Ti [No. 225]
functional: PBEsol
near-Fermi-level density of states (DOS, window half-width ≈ 0.2 eV): 1.639 states/eV per atom
mean magnitude of the group velocity on the Fermi surface: 3.589 10⁵ m/s
polycrystalline shear modulus in the Voigt-Reuss-Hill approximation: 38.31 GPa
E_VRH: 103.4 GPa
elastic tensor component C11: 140.8 GPa
elastic tensor component C12: 102.0 GPa
measured: Ti (P63/mmc): shear modulus = 45 GPa (polycrystal, 298 K, commercial purity, grade 1, typical, torsion); Ti (hcp): Young's modulus = 116 GPa (average)

FeIr₂Ni [No. 123]
functional: SevenNet-l3i5 (machine-learned potential)
remark: not the ground state
formation energy per atom: -0.01 eV atom⁻¹

Ba₂SnTiO₆ [No. 225], -1% biaxial strain in the (001) plane
functional: PET-OMat-S+D3(BJ) (machine-learned potential)
strain-induced change in total energy: 2.616 meV per atom
avg. in-plane stress (+ = tension): -3.144 GPa

Na₂CO₃ [No. 12], +2% biaxial strain in the (010) plane
functional: PBEsol
average volume per atom: 11.8 Å³ per atom
measured: unstrained Na2CO3 (C2/m): volume = 11.39 Å³/atom (110 K, diffraction)

BaSrFe₄Se₆ [No. 38], spins alternating (100) planes
functional: PBE
crystal density: 5.316 g/cm3
avg. NN distance rNN: 2.526 Å

In₄Al₂P₃Sb₃ [No. 8], +3.6% uniaxial strain along [100]
functional: PBE
average volume per atom: 29.3 Å³ per atom

PbTiO₃ [No. 99], +2.4% biaxial strain in the (001) plane
functional: vdW-DF-C09
average volume per atom: 12.5 Å³ per atom
measured: unstrained PbTiO3 (P4mm): volume = 12.68 Å³/atom (298 K, diffraction)

2H delafossite CuGaO₂, -0.8% biaxial strain in the (0001) plane
functional: AM05
theoretical VBM–CBM gap: 0.93 eV
measured: unstrained CuGaO2 (delafossite): optical gap = 3.6 eV (direct absorption edge)

MoS₂, two-dimensional structure
functional: HSE06@PBE
CBM depth below vacuum: 3.71 eV

In₂Al₂N₃Sb [No. 156], -3% biaxial strain in the (0001) plane, other dimensions held
functional: rev-vdW-DF2
near-Fermi-level density of states (DOS, window half-width ≈ 0.2 eV): 0.136 states/eV per atom
strain-induced change in total energy: 27.29 meV per atom
avg. in-plane stress (+ = tension): -9.208 GPa

ScInN₂ [No. 123], -0.5% uniaxial strain along [110]
functional: LDA
remark: doubtful
harmonic mean of the directional hole effective masses: 0.494 mₑ

Mo4N3 [I4/mmm]
functional: PW91
near-Fermi-level density of states (DOS, window half-width ≈ 0.2 eV): 0.889 states/eV per atom

Al₂PAs [No. 160], +1.2% shear strain between [0001] and [1-100]
functional: GFN1-xTB (tight binding)
strain-induced change in total energy: 0.275 meV per atom
stress in shear: 0.340 GPa

GeSb₂S₄ [No. 166], -1% biaxial strain in the (0001) plane
functional: r2SCAN
near-Fermi-level density of states (DOS, window half-width ≈ 0.2 eV): 0.333 states/eV per atom

Mg₃Zn₅O₈ [No. 6]
functional: PBE
harmonic mean of the directional hole effective masses: 0.800 mₑ

BaTiO3 [Pm-3m], on the lattice of BaSnO3
functional: PBE
polycrystalline shear modulus in the Voigt-Reuss-Hill approximation: 72.69 GPa
E_VRH: 172.9 GPa
elastic tensor component C11: 156.5 GPa
elastic tensor component C12: 60.86 GPa
elastic tensor component C44: 96.25 GPa
measured: unstrained BaTiO3 (cubic, Pm-3m): Young's modulus = 120 GPa (ceramic, above Tc), C11 = 214 GPa, C12 = 140 GPa, C44 = 119 GPa; unstrained BaTiO3 (tetragonal, P4mm): shear modulus = 67 GPa (polycrystal, 293 K)